Calculated properties

Hg2STe in P3m1
functional: Stillinger-Weber (force field)
atomic volume: 29.0 Å³ per atom

α-quartz GeO2
functional: GGA-PBE
atomic volume: 14.4 Å³ per atom
observed: volume = 13.53 Å³/atom (diffraction)